DFT results

Compound; Space group; Functional; Remark; Result; measured
CaNi5; P6/mmm, no. 191; r2SCAN; -; "largest atomic moment 0.62 μB; magnetisation 0.37 T; size of the spin polarisation at Fermi level 69 %; lead of parallel spins over the best other order 30 meV per magnetic atom"; -
Tl2CuMoF6; Fm-3m, no. 225; HSE06; -; "largest atomic moment 1.73 μB; magnetisation 0.00 T; lead of parallel spins over the best other order 0.0 meV per magnetic atom"; -
NaAlVF6; Imma; r2SCAN; -; "largest atomic moment 2.24 μB; magnetisation 0.00 T; lead of parallel spins over the best other order -27 meV per magnetic atom"; -
MnH2F4; Fdd2, no. 43; r2SCAN+U+rVV10; -; "largest atomic moment 4.27 μB; magnetisation 0.00 T; lead of parallel spins over the best other order -10 meV per magnetic atom"; -
BaAgFe4O8; C2/m, no. 12; r2SCAN+U; -; "largest atomic moment 3.65 μB; magnetisation 0.06 T; lead of parallel spins over the best other order -250 meV per magnetic atom"; -
Rb2OsO4; I4/mmm, no. 139; r2SCAN; the magnetic order is undecided; "largest atomic moment 0.45 μB; magnetisation 0.14 T; size of the spin polarisation at Fermi level 76 %; lead of parallel spins over the best other order 0.0 meV per magnetic atom"; -
Li2MnTiO4; C2, no. 5; r2SCAN+U; -; "largest atomic moment 4.06 μB; magnetisation 0.00 T; lead of parallel spins over the best other order -48 meV per magnetic atom"; -
Cs2FeCl5; P4/mmm, no. 123; r2SCAN+U+rVV10; -; "largest atomic moment 4.03 μB; magnetisation 0.00 T; lead of parallel spins over the best other order -96 meV per magnetic atom"; -
RbFeCl3; Imm2, no. 44; PBE; -; "largest atomic moment 3.43 μB; magnetisation 0.00 T; lead of parallel spins over the best other order -9 meV per magnetic atom"; RbFeCl3 (P63/mmc): ordered moment = 2 μB (for Fe, 1.6 K, neutron powder diffraction)
ordered Sr0.5Ca0.5FeO3; Imm2, no. 44; r2SCAN+U; -; "largest atomic moment 3.48 μB; magnetisation 0.84 T; size of the spin polarisation at Fermi level 100 %; lead of parallel spins over the best other order 82 meV per magnetic atom"; -
KMnO2; P21/m, no. 11; r2SCANh; -; "largest atomic moment 3.25 μB; magnetisation 0.00 T; lead of parallel spins over the best other order -59 meV per magnetic atom"; -
LiMnF3; R3, no. 146; r2SCAN; -; "largest atomic moment 4.20 μB; magnetisation 0.52 T; lead of parallel spins over the best other order -12 meV per magnetic atom"; -